Formula & Symmetry & Method & Result & expt. \\
\hline
CaCl2 & Fm-3m & r²SCAN & volume 25 A^3/atom & CaCl2 (Pnnm): volume = 28.09 Å³/atom (diffraction) \\
Mg2CaLa3 & P4/mmm & r²SCAN & formation enthalpy -0.1 eV per atom & - \\